SCAN predicts that Sn2GeSi5 in P3m1, trigonal has a volume per atom of 24 A^3/atom.
BEEF-vdW predicts that Ca3Ga3Si2TaO14 in P321 has a volume per atom of 13 A^3/atom. When it is measured, the volume is 12.34 Å³/atom (293 K, diffraction).
HSE06 predicts that BaSrPtGa in R3m, rhombohedral has a volume per atom of 37 A^3/atom.
N12 gives IrCd2 in Fm-3m, cubic a volume per atom of 21 A^3/atom.
PET-OMat-S (machine-learned potential) gives V4Ni in C2/m, monoclinic ((001) plane strained biaxially by +3%) a volume per atom of 13 A^3/atom.
PBEsol predicts that KTlCu4Nb2S8 in Pm, monoclinic ((100) plane strained biaxially by -2%) has a volume per atom of 22 A^3/atom.
r2SCAN predicts that TiVC2 in P63/mmc, hexagonal has a volume per atom of 9 A^3/atom.
r2SCAN predicts that ZrN in P-62m, hexagonal has a volume per atom of 13 A^3/atom. Measurements on ZrN (Fm-3m) find a volume of 11.99 Å³/atom (diffraction).
rVV10 predicts that ZrTiSe4 in P2/m has a volume per atom of 24 A^3/atom. In experiments on it, the volume is 23.13 Å³/atom (diffraction).
r2SCAN predicts that Au2InSn2Sb in P-4m2, tetragonal has a volume per atom of 25 A^3/atom.
OFR2 predicts that NiAuSn4 in P4/mmm, tetragonal has a volume per atom of 22 A^3/atom.
r2SCAN predicts that ScCu5S in P4/mmm, tetragonal has a volume per atom of 14 A^3/atom.